At the r2SCAN level, cubic Ni-Li compound NiLi (Pm-3m) (remark: without LO-TO splitting) shows a top optical phonon of 447 cm⁻¹. According to HSE06, tetragonal zirconium titanium carbide ZrTi3C4 (I4/mmm) has a volume of 10.8 Å³ per atom. According to PET-MAD-S 1.6 (machine-learned potential), cubic Au-Sn compound Au7Sn (Fm-3m) has a longitudinal speed of sound in a polycrystal of 2.795 km/s, a transverse speed of sound in a polycrystal of 0.921 km/s and an elastic Debye temperature of 118.2 K. At the r2SCAN+SOC level, tetragonal Hf-Ti-Zn compound HfTiZn (P4/nmm) shows a volume of 17.8 Å³ per atom. At the PBEsol level, orthorhombic K4SiGeP4 (I222) shows a bulk modulus of 26 GPa. At the HSE06 level, orthorhombic tantalum zirconium silicide Ta2ZrSi6 (C222) shows a density of states within about 0.2 eV of the Fermi level of 0.176 states/eV per atom. At the EAM (force field) level, MoPt2-type Pt2W shows a volume of 16.1 Å³ per atom. According to OFR2, tetragonal Hf-Ti-Cu compound HfTi3Cu2 (P4mm) (remark: doubtful: it includes the strain energy of another functional's geometry) has an energy of formation of -0.12 eV per atom. Experimentally, unstrained BN (P63/mmc) has a thermal conductivity of 390 W/(m K) (polycrystal, in the basal plane, 295 K, steady state). Experimentally, unstrained BN (cubic, F-43m) has a thermal conductivity of 6 W/(cm K) (300 K). Experimentally, unstrained BN (hexagonal, P63/mmc) has a thermal conductivity of 3 W/(m K) (along c, approximate value). At the PBEsol level, w-BN (biaxial ε∥ = -0.5%, (11-20) plane) shows a lowest optical phonon at the zone centre (negative if imaginary) of 468.3 cm⁻¹, a mean lattice thermal conductivity at 300 K of 746.0 W/(m K), a lattice thermal conductivity across the c axis at 300 K of 763.8 W/(m K), a lattice thermal conductivity along the c axis at 300 K of 710.4 W/(m K) and a mean lattice thermal conductivity at 300 K with a single isotope of each element of 1381 W/(m K). According to HISS, hexagonal La-Pd-Au compound LaPd3Au2 (P6/mmm) (constrained to the SrPd3Au2 lattice) has a density of states within about 0.2 eV of the Fermi level of 0.226 states/eV per atom. At the N12 level, monoclinic silver manganese indium oxide Ag2MnInO4 (C2/m) shows a net moment of 0.00 μB per atom. At the PBEsol level, orthorhombic La-Zn-In compound LaZn4In (Cmmm) (constrained to the LaCu4In lattice) shows a calculated band gap of 0.00 eV. According to optB86b-vdW, rhombohedral yttrium scandium selenide YScSe2 (R3m) has an energy of formation of -1.77 eV per atom. At the r2SCAN level, monoclinic rubidium lithium zinc sulfide RbLiZnS2 (C2/c) (remark: without LO-TO splitting) shows a top optical phonon of 365 cm⁻¹. At the AM05 level, GePb2C2Sn (I-4m2) shows an energy of formation of 1.02 eV per atom. According to PET-OMat-S+D3(BJ) (machine-learned potential), hexagonal rubidium silver telluride RbAgTe (P63/mmc) has a volume of 33.5 Å³ per atom.